Calculated properties

wurtzite BN, ε_biax = +1.5% in the (0001) plane
functional: GFN1-xTB (tight binding)
calculated smallest direct gap: 9.297 eV
expt.: BN (hexagonal (layered), P63/mmc): smallest direct gap = 6.42 eV (film, 300 K, photocurrent excitation spectroscopy)

GeHf2N4 (space group #122)
functional: PBE0@PBE
calculated smallest direct gap: 3.548 eV

Sn3SiGe5C9 (space group #157), ε_biax = +1% in the (0001) plane
functional: HSE06@PBE
calculated smallest direct gap: 2.681 eV

HfO2 (space group #137), ε_biax = -1% in the (110) plane
functional: PW91
calculated smallest direct gap: 4.707 eV
expt.: unstrained HfO2 (monoclinic, P21/c): smallest direct gap = 5.61 eV (powder, 300 K, diffuse reflectance)

lithium niobate-type ZnGeO3, ε_biax = +1% in the (0001) plane
functional: HSE06@PBE
calculated smallest direct gap: 3.366 eV

CsTlGe2Cl6 (space group P4/mmm)
functional: DFT (PBE)
calculated smallest direct gap: 0.603 eV

skutterudite RhSb3
functional: HSEsol
calculated smallest direct gap: 0.188 eV

NaSbBr4, isolated sheet
functional: hybrid DFT (HSE06)
calculated smallest direct gap: 2.927 eV

PbTiO2Se (space group P4/mmm)
functional: hybrid DFT (HSE06)
remark: doubtful: the step to a band edge, which was taken from another method's bands, may not hold here
calculated smallest direct gap: 0.551 eV

Se (space group P3121), +2% uniaxial strain along [0001]
functional: PBE+D3(BJ)
calculated smallest direct gap: 0.242 eV
expt.: unstrained Se (P3221): smallest direct gap = 1.95 eV (at an unstated temperature)

ordered In0.5GaAl0.5O3 (space group #146), ε_biax = +1% in the (0001) plane
functional: r2SCAN+D3(BJ)
calculated smallest direct gap: 3.021 eV

BaMgS2 (space group #166)
functional: GW (G₀W₀@PBE)
calculated smallest direct gap: 3.753 eV